Calculated properties

- tetratantalum hafnium pentacarbide [Immm]: r2SCAN meta-GGA V/N 11.4 Å3/atom
- Sn2Cu3Ni3 [Pmm2]: DFT (PBE) V/N 13.7 Å3/atom
- SnGe2SiO8 [P2]: DFT (PBE) V/N 9.8 Å3/atom
- ZnMgO2 [P4/mmm], -1.5% biaxial strain parallel to (001): rigid-ion Morse (force field) V/N 9.1 Å3/atom
- InScYN3 [P3m1]: DFT (PBE) V/N 13.0 Å3/atom
- Ag5FCl4 [I4/mmm]: GFN1-xTB (tight binding) V/N 21.9 Å3/atom
- VNbTa2O10 [Amm2]: PET-MAD-S 1.6 (machine-learned potential) V/N 16.3 Å3/atom
- In4PAs3 [Amm2]: PET-MAD-S 1.6 (machine-learned potential) V/N 27.7 Å3/atom
- Cs2PbO3 [Cmcm]: DFT (PBE) V/N 23.9 Å3/atom
- Os2EuC2 [Fddd]: PBE+U V/N 14.5 Å3/atom
- MgReSbBi [I4/mmm], pressurized to 3 GPa: PET-OMAD-S (machine-learned potential) V/N 21.1 Å3/atom
- SnSiO4 [Cmmm], -1.5% biaxial strain in the (010) plane: MACE-MPA-0 (machine-learned potential) V/N 9.9 Å3/atom
- RuCoSi2 [P4mm]: PET-MAD-S 1.6 (machine-learned potential) V/N 12.0 Å3/atom
- ScLaS3 [Pnma], -0.75% biaxial strain parallel to (010): PET-MAD-S 1.6 (machine-learned potential) V/N 22.8 Å3/atom
- germanium difluoride [Pnma], uniaxial strain ε = +1.5% along [010]: rev-vdW-DF2 V/N 16.1 Å3/atom [measured: unstrained GeF2 (P212121): volume = 16.73 Å³/atom (diffraction)]
- Cd2SeTe [R3m]: DFT-LDA V/N 30.2 Å3/atom
- CuLi2TeS3I [Cm], +2% biaxial strain parallel to (010): PET-OMat-S (machine-learned potential) V/N 24.8 Å3/atom
- Zr2HfGeO8 [P-4m2], pressurized to 16 GPa: PET-OMAD-S+D3(BJ) (machine-learned potential) V/N 9.9 Å3/atom
- 3R-silver aluminate: PBEsol+U+D3 V/N 10.9 Å3/atom [measured: AgAlO2 (P63/mmc): volume = 11.09 Å³/atom (diffraction)]
- AlGaInP3 [Cm], -0.8% biaxial strain parallel to (100): r2SCAN meta-GGA V/N 21.7 Å3/atom
- SnPbAs2 [R3m], pressurized to 2 GPa: DFT-LDA V/N 30.7 Å3/atom
- Al2In2Na3K [P-4m2], uniaxial strain ε = +1% along [110]: DFT (PBEsol) V/N 24.1 Å3/atom
- HfSnO3 [Pm-3m], pressurized to 3 GPa: MACE-MPA-0 (machine-learned potential) V/N 14.0 Å3/atom
- Ru2LaGe2 [I4/mmm], pressurized to 8 GPa: PET-OMat-S (machine-learned potential) V/N 18.0 Å3/atom
- CoIrCuTa [Pmmm]: PET-OMat-S (machine-learned potential) V/N 13.6 Å3/atom
- CdGe2CuO4 [P4mm], at 1 GPa: rev-vdW-DF2 V/N 13.8 Å3/atom
- VZrP [Pnma]: SevenNet-l3i5 (machine-learned potential) V/N 15.4 Å3/atom [measured: volume = 15.39 Å³/atom (diffraction)]
- CdHgSTe [P3m1]: PET-OMAD-S (machine-learned potential) V/N 29.5 Å3/atom
- cubic Laves phase Ir2La, uniaxial strain ε = +1.2% along [110]: SevenNet-l3i5 (machine-learned potential) V/N 19.4 Å3/atom [measured: unstrained Ir2La (Fd-3m): volume = 18.92 Å³/atom (diffraction)]
- MgZn2O3 [P3m1], -2.4% biaxial strain in the (0001) plane: rigid-ion Morse (force field) V/N 11.6 Å3/atom
- GaIn2P3 [Imm2]: DFT (PBEsol) V/N 23.5 Å3/atom
- SrLi4 [P63/mmc], uniaxial strain ε = +2.4% along [0001]: PET-OMat-S (machine-learned potential) V/N 27.6 Å3/atom